First-principles data

crystal	space group	case	method	remark	result	expt.
(11-20) AsIn5P3Sb surface	R3m, No. 160	6.5 Å thin film	DFT (PBE)	-	mean distance to the closest neighbouring atom 2.616 Å; geometric slab thickness excluding atomic radii 5.361 Å; shortest interatomic contact 2.542 Å	-
B2 AuMg	Pm-3m	(110) surface, 13.8 Å film	DFT (PBEsol)	-	mean density of states in a window of roughly ±0.2 eV centred on E_F 0.312 states/eV per atom	-
YSc	P-6m2	-	AM05	-	mean density of states in a window of roughly ±0.2 eV centred on E_F 1.954 states/eV per atom; average v_F 2.372 10⁵ m/s	-
(010) PdSSe surface	Pca21, No. 29	5.7 Å thin film	optB88-vdW	doubtful: it includes the strain energy of another functional's geometry	E_surf 0.8 J/m^2	-
(11-20) BeMgO2 surface	P3m1, No. 156	13.5 Å thin film	DFT (PBE)	-	EA 1.7 eV	-
hexagonal Gd2O3	-	yttrium-on-gadolinium substitution, 1-in-12 replacement	DFT (PBEsol)	-	net magnetic moment of the simulation cell (spin only) 77 μB; maximum spin magnetic moment on a single atom 6.759 μB	-
C3HfNbTa	I4mm, No. 107	-	DFT (PBE)	-	frequency of the lowest Γ-point optical mode (negative values denote imaginary frequencies) 139.8 cm^-1	-
Hf5N6O3Zr	Cm, No. 8	-	MACE-MPA-0+D3(BJ) (machine-learned potential)	-	modulus of rigidity (Hill average) 83.26 GPa; modulus of elasticity (Hill average) 218.2 GPa; Γ-point frequency of the computational cell's topmost phonon branch 735.3 cm^-1; energy of mixing ΔE_mix (reference states: Hf2N2O and Zr2N2O, both in space group Cm) 2.183 meV atom⁻¹; Poisson's ratio (Voigt–Reuss–Hill average) 0.311; isotropic aggregate V_P 5.380 km/s	-
InGaAl2P3As	Pmm2	-	DFT (PBE)	-	bulk elastic modulus 71 GPa	-
CaCdF4	P4/mmm	-	PET-OMat-S (machine-learned potential)	-	mean atomic volume 14 Å³ per atom	-
tetragonal O3SrZr	-	-	hybrid DFT (HSE06)	-	theoretical E_g 5.2 eV	-
(010) Ge3PbSi2 surface	Imm2, No. 44	18.3 Å thin film	DFT (PBEsol)	-	mean distance to the closest neighbouring atom 2.459 Å; geometric slab thickness excluding atomic radii 17.59 Å; shortest interatomic contact 2.377 Å	-
PtSe	P42/mmc, No. 131	-	DFT (LDA)	-	mean density of states in a window of roughly ±0.4 eV centred on E_F 0.371 states/eV per atom	-
(11-20) CdSe2Zn surface	P3m1, No. 156	10.3 Å thin film	DFT (PBE)	-	theoretical E_g 1.6 eV	bulk CdSe2Zn (alloy, F-43m): band gap = 2.1 eV (experimental value quoted from Adachi's 2009 compilation)
(111) Cs2I6Sn surface	Fm-3m, No. 225	20.9 Å thin film	HSE06@PBE	-	E_vac − E_VBM 6.3 eV	Cs2I6Sn (Fm-3m): ionisation energy = 5.94 eV (powder, 300 K, UPS)
AlGa3In4N8	Cm, No. 8	lead-on-indium substitution (site 2 of 4), 1-in-8 replacement	DFT (PBEsol)	-	unit cell dimension a 12.38 Å; lattice parameter b 3.343 Å; c 11.71 Å; ⟨d_NN⟩ (dopant site, 4-fold coordination) 2.254 Å; relative change in volume per atom 1.409 %	-
GaSSeTl	P3m1, No. 156	antimony-on-selenium substitution (next to 3 Ga), 1-in-8 replacement	PBE+D3(BJ)	-	unit cell dimension a 3.918 Å; c 15.66 Å; ⟨d_NN⟩ (dopant site, 3-fold coordination) 2.610 Å; relative change in volume per atom 0.385 %	-
AsGaInSb	Pm, No. 6	-	DFT (PBEsol)	-	mean atomic volume 28 Å³ per atom	-
PbSi4Ge5	I-4m2	-	DFT (PBE)	-	unit cell dimension a 4.051 Å; c 29.10 Å	-
L12 Fe3Pd	-	-	DFT (PBE)	-	unit cell dimension a 3.735 Å; D_calc 8.733 g/cm^3; mean distance to the closest neighbouring atom 2.641 Å; shortest interatomic contact 2.641 Å	a = 3.818 Å (diffraction)
O6SiSnTi	P1, No. 1	-	DFT (PBEsol)	-	E_form -2.4 eV atom⁻¹	-
(001) BH4Na surface	P42/nmc, No. 137	8.7 Å thin film	PBEsol+D3(BJ)	-	EA 0.9 eV	-
IrPtGe2	Pmn21	(100) surface, 7.4 Å film	DFT (PBEsol)	-	mean density of states in a window of roughly ±0.2 eV centred on E_F 0.581 states/eV per atom	-
IrRu	P-6m2, No. 187	neutral vacancy on the ruthenium sublattice, supercell of 36 atoms	DFT (LDA)	-	average displacement of first-nearest-neighbor atoms away from the defect site -0.014 Å; largest displacement of a host atom 0.043 Å	-
corundum-type O3Ti2	-	-	optB88-vdW	doubtful: it includes the strain energy of another functional's geometry	E_form -3.4 eV atom⁻¹	formation enthalpy = -1520.9 kJ/mol (β, 298 K)
(11-20) As3BGaIn surface	P3m1, No. 156	5.9 Å thin film	DFT (PBE)	-	EA 4.6 eV	-
Ge3Pt4SiTi4	Amm2, No. 38	-	DFT (PBEsol)	-	unit cell dimension a 4.167 Å; lattice parameter b 8.338 Å; c 11.79 Å	-
LiNS3	R-3c	-	revPBE+D3(BJ)	-	mean atomic volume 16 Å³ per atom	-
Y6Sc4InGaN12	C2/m	-	DFT (PBEsol)	-	theoretical E_g 0.4 eV	-
Al2GaIn2N5	R3m, No. 160	neutral aluminum antisite on the indium site (site 1 of 2), 30-atom supercell, referenced to the pure elements	SevenNet-0+D3(BJ) (machine-learned potential)	-	ΔE_f -3.4 eV	-
HfO13Pb4Sb2Sn	Cm, No. 8	-	DFT (PBEsol)	doubtful	orientationally averaged effective hole mass (harmonic average) 1.380 m₀	-
NiZr2	I4/mcm, No. 140	copper-on-nickel substitution, 25% Cu-doped, under +1.2% (001) epitaxial strain	DFT (LDA)	-	mean density of states in a window of roughly ±0.4 eV centred on E_F 1.069 states/eV per atom	-